First-principles data

formula, space group, case, method, remark, result, expt.
Ge₂SeCTe₅, P3m1, -, r2SCAN meta-GGA, doubtful: it includes the strain energy of another functional's geometry, enthalpy of formation 0.54 eV per atom, -
InAlPAs, Pmm2, "(001) biaxial strain, ε = -0.75%", GGA-PBEsol, -, lattice parameter a 4.037 Å; length of lattice vector b 4.063 Å; c 5.818 Å; crystal density 4.310 g cm⁻³; average nearest-neighbor distance ⟨dNN⟩ 2.445 Å; minimum first-shell coordination distance d_min of As 2.454 Å, -
AgV₂TiF₁₁, C2/m, -, PBE+U, -, enthalpy of formation -3.05 eV per atom, -
W₃TaSi₈, Immm, -, GGA-PBEsol, -, crystal density 9.725 g cm⁻³; average nearest-neighbor distance ⟨dNN⟩ 2.620 Å; lattice parameter a 4.548 Å; length of lattice vector b 7.898 Å; c 9.099 Å; ⟨d⟩ from the Ta site to its 10 NNs 2.633 Å, -
ZrBeSi, P6₃/mmc, "(10-10) biaxial strain, ε = +1.5%", GGA-PBEsol, -, strain energy Es 5.895 meV/atom; mean in-plane stress σ∥ (positive = tensile) 4.462 GPa, -
SrPbRu2O6, Amm2, -, MACE-MPA-0 (machine-learned potential), -, bulk modulus B 123 GPa, -
PdCo₂Ni, P4/mmm, -, WC, -, electronic DOS in a window of about ±0.2 eV centered on the Fermi energy 1.290 states/eV per atom; avg. Fermi velocity vF 2.823 10⁵ m/s; spin polarization P close to the Fermi level -74.65 %; maximum atom-resolved spin moment 1.834 μ_B, -
FeCoPd, Imm2, -, GGA-PBEsol, -, crystal density 9.957 g cm⁻³; average nearest-neighbor distance ⟨dNN⟩ 2.515 Å, -
Mg₃CdO₄, Pm-3m, "(001) biaxial strain, ε = +2%", GGA-PBEsol, -, calculated bandgap energy 0.84 eV, -
ErNi₂Si₂, I4/mmm, "(100) biaxial strain, ε = +3%", GGA-PBEsol, -, mean in-plane stress σ∥ (positive = tensile) 6.388 GPa, -
Ga₂Al₂N₃Sb, Pm, -, r2SCAN meta-GGA, -, crystal density 4.990 g cm⁻³; average nearest-neighbor distance ⟨dNN⟩ 2.002 Å; lattice parameter a 4.516 Å; length of lattice vector b 3.195 Å; c 8.240 Å; cell angle beta (conventional cell) 91.38 °, -
PtPd, I4₁/amd, -, DFT-LDA, -, calculated bandgap energy 0.00 eV, -
GeSe₂O₆, P2₁/c, -, HSE06@PBE, -, calculated bandgap energy 5.69 eV, "band gap = 5.27 eV (powder, optical diffuse reflectance)"
Hf3W2N5, R-3m, -, MACE-MPA-0 (machine-learned potential), without LO-TO splitting, ω_max(Γ) 480 cm-1, -
V₄CN₃, P3m1, under 3 GPa, optB88-vdW, -, volume 10.8 A^3/atom, -
MgZn₃S₄, Pm, -2.4% [010] uniaxial strain, PET-OMat-S (machine-learned potential), -, strain energy Es 3.171 meV/atom; uniaxial normal stress (compression negative) -2.019 GPa, -